Computed values

Pb₃Sn₃STe₅ (Pmmm, no. 47), +1.5% uniaxial strain parallel to [001]; DFT-PBE; volume per atom 33 Å^3/atom
GeSiSb₂O (Cc, no. 9); DFT-PBEsol; volume per atom 24 Å^3/atom
Hg5Se2Te3 (Cm); DFT (r2SCAN); volume per atom 33 Å^3/atom
germanium oxide (C2/c, no. 15), -0.5% biaxial strain parallel to (001); DFT-PBEsol; volume per atom 16 Å^3/atom [observed: unstrained GeO2 (P42/mnm): volume = 9.23 Å³/atom (diffraction)]
TaVMoO₈ (P1, no. 1); r2SCAN+rVV10 (remark: doubtful: the cell isn't fully relaxed); volume per atom 13 Å^3/atom
LiAgCO₃ (P2₁/c, no. 14), P21 chemical order, 83% hetero-pairs; DFT-PBEsol; volume per atom 12 Å^3/atom
MnP-type nickel monogermanide, +0.8% biaxial strain parallel to (010); DFT-PBE; volume per atom 14 Å^3/atom [observed: unstrained NiGe (Pnma): volume = 13.40 Å³/atom (diffraction)]
magnesium germanium nitride (P3m1, no. 156); DFT-PBE; volume per atom 12 Å^3/atom
RuFe₃Si₄ (R3, no. 146), +0.5% biaxial strain parallel to (0001); PET-OMat-S (machine-learned potential); volume per atom 12 Å^3/atom
ScSi₂VO₈ (I-4m2, no. 119); RPBE; volume per atom 10 Å^3/atom
CuAu-ordered CuInTe2 (P-4m2); PET-MAD-S 1.6 (machine-learned potential); volume per atom 30 Å^3/atom [observed: CuInTe2 (I-42d): volume = 29.33 Å³/atom (diffraction)]
Ca₂MgZn₃O₆ (R3, no. 146), -1% biaxial strain parallel to (0001); DFT-PBE; volume per atom 14 Å^3/atom
ZnAuAlO₄ (R3m, no. 160); DFT-PBEsol; volume per atom 11 Å^3/atom
Ga₃P₂Sb (P3m1, no. 156); DFT (r2SCAN); volume per atom 23 Å^3/atom
AgGa (Pm-3m); DFT (r2SCAN); volume per atom 17 Å^3/atom [observed: volume = 15.94 Å³/atom (diffraction)]
LaYbTi₂O₆ (P4/mmm, no. 123); MACE-MPA-0 (machine-learned potential); volume per atom 12 Å^3/atom
potassium iron trifluoride (P4/mmm, no. 123); optB88-vdW; volume per atom 14 Å^3/atom [observed: KFeF3 (Pm-3m): volume = 13.98 Å³/atom (diffraction)]
Sr₂HfSnN₄ (C2/m, no. 12); DFT-PBEsol; volume per atom 14 Å^3/atom
In₇P₅As₂ (R3m, no. 160); GFN1-xTB (tight binding); volume per atom 27 Å^3/atom
Ti2GeO6 (C222); SevenNet-l3i5 (machine-learned potential); volume per atom 19 Å^3/atom
hexagonal cadmium(II) sulfide; MACE-MPA-0 (machine-learned potential); volume per atom 26 Å^3/atom [observed: volume = 25.12 Å³/atom (diffraction)]
Eu₆Pd₆P₁₇ (I-43m, no. 217); PBE+U; volume per atom 20 Å^3/atom
Al₃Ga₃N₄As₂ (Amm2, no. 38), under 10 GPa; DFT-PBE; volume per atom 14 Å^3/atom
CdSb (Pmmm); DFT-PBE; volume per atom 27 Å^3/atom [observed: CdSb (Pbca): volume = 28.46 Å³/atom (diffraction)]
Ta₂MoGa (Fm-3m, no. 225); PET-MAD-S 1.6 (machine-learned potential); volume per atom 16 Å^3/atom
Ti2Co3Al3 (P-4m2), +1.5% biaxial strain in the (001) plane; DFT-PBE; volume per atom 13 Å^3/atom
TlIn₃N₄ (P3m1, no. 156); GFN1-xTB (tight binding); volume per atom 17 Å^3/atom
zinc-blende cuprous bromide, +2% biaxial strain parallel to (001); rev-vdW-DF2; volume per atom 23 Å^3/atom [observed: unstrained CuBr (F-43m): volume = 23.09 Å³/atom (diffraction)]
Pb₂ZrSnO₆ (Pmm2, no. 25), +3.6% biaxial strain parallel to (010); DFT-PBEsol; volume per atom 15 Å^3/atom
LiAgH₃ (R3c, no. 161); PBE+D4; volume per atom 9 Å^3/atom
WMoS₄ (Pm, no. 6), -1% biaxial strain parallel to (001); PBE+D3(BJ); volume per atom 17 Å^3/atom
Ti3TaSi2Ge2 (Pmmm); DFT-PBEsol; volume per atom 15 Å^3/atom